DFT results

Calculations on the Pt-Cu compound Pt3Cu5 in Cmmm with r²SCAN yield a mean atomic volume of 13.1 Å³/atom. Calculations on the silver copper fluoride AgCuF3 in Pm-3m with PBEsol yield a mean atomic volume of 12.3 Å³/atom. Calculations on C4H20Cl6Ir2O6 in P-1 (-1.5% uniaxial strain along [100]) with r²SCAN+D3(BJ) yield a mean atomic volume of 10.9 Å³/atom. Calculations on the Ba-Mg-Cu compound Ba4Mg3Cu in P4/mmm with PBEsol yield a mean atomic volume of 36.2 Å³/atom. With PBEsol, we obtain for LaPO4 in I4_1/a a mean atomic volume of 12.2 Å³/atom. In the lab, LaPO4 (P21/c) shows a volume of 12.79 Å³/atom (diffraction). Calculations on the lithium cadmium lead oxide Li2CdPbO4 in Imma (Imma order with 46% unlike pairs) with r²SCAN yield a mean atomic volume of 11.8 Å³/atom. Calculations on the Y-Pd-Tl compound YPd2Tl3 in P6/mmm with r²SCAN+D3(BJ) yield a mean atomic volume of 22.3 Å³/atom. Calculations on the Co-Cu-Pd compound CoCu5Pd3 in Imm2 (at 5 GPa) with CHGNet 0.3.0 (machine-learned potential) yield a mean atomic volume of 12.6 Å³/atom. Calculations on InSbSTe2 in Imm2 with PBEsol yield a mean atomic volume of 27.5 Å³/atom. Calculations on the Cd-In compound CdIn8 in I4/mmm (at 2 GPa) with PET-OMat-S (machine-learned potential) yield a mean atomic volume of 25.8 Å³/atom. With r²SCAN+D3(BJ)-ATM, we obtain for C14H12Br4 in P-1 (at 1.5 GPa) a mean atomic volume of 11.2 Å³/atom. Experimentally, C14H12Br4 (P-1) at ambient pressure has a volume of 12.28 Å³/atom (100 K, diffraction). Calculations on rock-salt GeS in Fm-3m with PBEsol yield a mean atomic volume of 19.0 Å³/atom. When GeS (Pnma) is measured, the volume is 20.48 Å³/atom (diffraction). With r²SCAN, we obtain for the Sc-Co-In compound Sc3CoIn in P6_3/mmc (-2.4% uniaxial strain along [1-100]) a mean atomic volume of 20.8 Å³/atom. With PET-OMat-S (machine-learned potential), we obtain for the Ti-Co compound Ti5Co2 in C2/c a mean atomic volume of 15.4 Å³/atom. Calculations on In4BNP4 in R3m with r²SCAN yield a mean atomic volume of 20.7 Å³/atom. Calculations on the V-Re-Al compound V3Re2Al in P4/mmm with PET-OMat-S (machine-learned potential) yield a mean atomic volume of 14.1 Å³/atom. Calculations on CaY2Pt3 in P4/mmm with PBEsol yield a mean atomic volume of 20.6 Å³/atom. With PBEsol, we obtain for CoC6N6H3 in P-31m a mean atomic volume of 12.5 Å³/atom. Calculations on the hafnium zirconium palladium antimonide Hf3Zr3PdSb2 in P-62m with PET-OMat-S (machine-learned potential) yield a mean atomic volume of 21.7 Å³/atom. Calculations on ZrAgSn in P-62m with HSE06 yield a mean atomic volume of 20.7 Å³/atom. Calculations on the silver sodium vanadium selenide AgNa2VSe4 in I-42m with PBEsol yield a mean atomic volume of 23.9 Å³/atom. Calculations on the Co-Au-Cu-Bi compound CoAuCuBi3 in P-3m1 (at 3 GPa) with PET-MAD-S 1.6 (machine-learned potential) yield a mean atomic volume of 21.0 Å³/atom. Calculations on Fe7Co3PdNi3 in P4mm with r²SCAN (remark: doubtful: it relaxed to a cell whose proportions differ from the given one's by over 8%) yield a mean atomic volume of 11.8 Å³/atom. Calculations on RuTiSrBaO6 in F-43m (+3% uniaxial strain along [111]) with PET-OMat-S (machine-learned potential) yield a mean atomic volume of 12.9 Å³/atom.